* W2IrPt [Cmmm, no. 65]: hybrid DFT (HSE06) electronic density of states near the Fermi level (within about 0.2 eV) 0.441 states/eV per atom, average Fermi velocity 6.342 10⁵ m/s
* B2 rhodium aluminide, uniaxial [110] strain of +2%: vdW-DF-cx electronic density of states near the Fermi level (within about 0.2 eV) 0.345 states/eV per atom, average Fermi velocity 4.937 10⁵ m/s, strain energy 4.224 meV/atom, uniaxial tensile stress (negative in compression) 5.263 GPa
* Sr4Ag2N [I4/mmm, no. 139]: hybrid DFT (HSE06) electronic density of states near the Fermi level (within about 0.2 eV) 0.395 states/eV per atom
* CaZn3Au4 [P4/mmm, no. 123]: DFT (PBEsol) electronic density of states near the Fermi level (within about 0.2 eV) 0.304 states/eV per atom
* PtCu2Sn2 [P-6m2, no. 187]: MS2 electronic density of states near the Fermi level (within about 0.2 eV) 0.283 states/eV per atom
* Ag2CdGeS2Te2 [Fmm2, no. 42]: DFT (LDA) electronic density of states near the Fermi level (within about 0.2 eV) 0.085 states/eV per atom
* CaMg2Cu2 [I4/mmm, no. 139]: LDA+SOC electronic density of states near the Fermi level (within about 0.2 eV) 0.484 states/eV per atom
* HfTiMoAu [P4mm]: optB88-vdW (remark: doubtful) electronic density of states near the Fermi level (within about 0.2 eV) 0.771 states/eV per atom
* InB4P5 [Imm2]: DFT (LDA) electronic density of states near the Fermi level (within about 0.2 eV) 0.120 states/eV per atom
* HfAgGe [P-6m2, no. 187]: DFT (LDA) electronic density of states near the Fermi level (within about 0.2 eV) 0.585 states/eV per atom
* Fe3Ge [Fm-3m, no. 225], under biaxial strain of +1% in the (110) plane: DFT (LDA) electronic density of states near the Fermi level (within about 0.2 eV) 0.870 states/eV per atom, average Fermi velocity 2.506 10⁵ m/s, spin polarisation near the Fermi level -23.44 %, maximum site-projected spin moment 2.520 μB; vs measured: unstrained Fe3Ge (Pm-3m): ordered moment 2.2 μB (for Fe, by magnetisation measurements)
* PtTe2 [P-3m1]: DFT (LDA) electronic density of states near the Fermi level (within about 0.2 eV) 0.446 states/eV per atom
* WIrCu [P4/nmm, no. 129]: OFR2 electronic density of states near the Fermi level (within about 0.2 eV) 0.681 states/eV per atom
* RbCd4P2Bi [R-3m, no. 166]: DFT (PBEsol) electronic density of states near the Fermi level (within about 0.2 eV) 0.146 states/eV per atom, polycrystalline shear modulus in the Voigt-Reuss-Hill approximation 15.99 GPa, Hill-averaged Young's modulus 41.94 GPa, elastic stiffness coefficient c11 73.13 GPa, elastic stiffness coefficient c12 29.92 GPa, elastic stiffness coefficient c13 22.35 GPa
* Mo3Ni2 [C2/m, no. 12], keeping the Fe3Ni2 lattice: hybrid DFT (HSE06) electronic density of states near the Fermi level (within about 0.2 eV) 0.332 states/eV per atom
* CuIn4P4Se [R3m, no. 160]: DFT (r2SCAN) electronic density of states near the Fermi level (within about 0.2 eV) 0.325 states/eV per atom
* WP [I41md]: DFT (r2SCAN) electronic density of states near the Fermi level (within about 0.2 eV) 0.506 states/eV per atom, average Fermi velocity 4.972 10⁵ m/s, directionally averaged bare plasma frequency 5.092 eV, in-plane Drude plasma frequency 4.954 eV, ħω_p,c 5.357 eV, ρ0λ averaged over transport directions 10.47 10⁻¹⁶ Ω m²
* Nb5Pt3 [Cmmm, no. 65]: r2SCAN+SOC electronic density of states near the Fermi level (within about 0.2 eV) 0.719 states/eV per atom
* Sr3InO [Pm-3m]: DFT (LDA) electronic density of states near the Fermi level (within about 0.2 eV) 1.000 states/eV per atom
* ordered Hf0.5Ti0.5SeTe [P-3m1, no. 164], uniaxial [11-20] strain of +1.5%: HSE06+D3(BJ) electronic density of states near the Fermi level (within about 0.2 eV) 0.285 states/eV per atom, strain energy 1.803 meV/atom, uniaxial tensile stress (negative in compression) 1.585 GPa
* V2Al [I4/mmm, no. 139]: r2SCAN+D3(BJ) electronic density of states near the Fermi level (within about 0.2 eV) 0.817 states/eV per atom, average Fermi velocity 3.002 10⁵ m/s, directionally averaged bare plasma frequency 4.172 eV, in-plane Drude plasma frequency 4.884 eV, ħω_p,c 2.127 eV, ρ0λ averaged over transport directions 10.46 10⁻¹⁶ Ω m²
* CdHf3N4 [Pm-3m, no. 221]: WC electronic density of states near the Fermi level (within about 0.2 eV) 0.162 states/eV per atom
* IrPt [Pmma]: DFT (r2SCAN) electronic density of states near the Fermi level (within about 0.2 eV) 1.521 states/eV per atom
* ordered Sn0.25Si0.75 [R-3m, no. 166], keeping the GeSi3 lattice: r2SCAN+rVV10 electronic density of states near the Fermi level (within about 0.2 eV) 0.057 states/eV per atom
* sodium nickel dioxide (NaNiO2) [P21/c, no. 14]: GAM electronic density of states near the Fermi level (within about 0.2 eV) 0.220 states/eV per atom, spin polarisation near the Fermi level 99.27 %, maximum site-projected spin moment 0.702 μB; vs measured: NaNiO2 (monoclinic Jahn-Teller distorted layered structure, C2/m): ordered moment 1 μB (powder, for Ni, neutron diffraction)
* CrPt5 [P4/mmm, no. 123]: DFT (PBEsol) electronic density of states near the Fermi level (within about 0.2 eV) 1.239 states/eV per atom, spin polarisation near the Fermi level 4.36 %, polycrystalline shear modulus in the Voigt-Reuss-Hill approximation 99.11 GPa, Hill-averaged Young's modulus 266.5 GPa, elastic stiffness coefficient c11 505.3 GPa, elastic stiffness coefficient c12 150.8 GPa
* Pt3Pd2Cu [P-3m1, no. 164]: DFT (PBEsol) electronic density of states near the Fermi level (within about 0.2 eV) 1.536 states/eV per atom, polycrystalline shear modulus in the Voigt-Reuss-Hill approximation 70.72 GPa, Hill-averaged Young's modulus 193.3 GPa, elastic stiffness coefficient c11 379.6 GPa, elastic stiffness coefficient c12 190.8 GPa, elastic stiffness coefficient c13 171.9 GPa
* Ni2Ga2Al [P-3m1, no. 164]: optB86b-vdW electronic density of states near the Fermi level (within about 0.2 eV) 0.273 states/eV per atom
* Fe3Al2Si [P-3m1, no. 164]: WC electronic density of states near the Fermi level (within about 0.2 eV) 0.916 states/eV per atom, spin polarisation near the Fermi level -36.89 %, maximum site-projected spin moment 0.377 μB
* La4SnSe3 [I4/mmm], -0.8% uniaxial strain along [100]: DFT (PBEsol) electronic density of states near the Fermi level (within about 0.2 eV) 0.451 states/eV per atom, strain energy 0.962 meV/atom, uniaxial tensile stress (negative in compression) -1.365 GPa
* Ir2ZnGa [P4/mmm]: DFT (PBEsol) electronic density of states near the Fermi level (within about 0.2 eV) 0.218 states/eV per atom, polycrystalline shear modulus in the Voigt-Reuss-Hill approximation 106.4 GPa, Hill-averaged Young's modulus 278.7 GPa, elastic stiffness coefficient c11 365.9 GPa, elastic stiffness coefficient c12 185.9 GPa, elastic stiffness coefficient c13 185.1 GPa
* Nb5Si [Cmmm]: rev-vdW-DF2 electronic density of states near the Fermi level (within about 0.2 eV) 0.869 states/eV per atom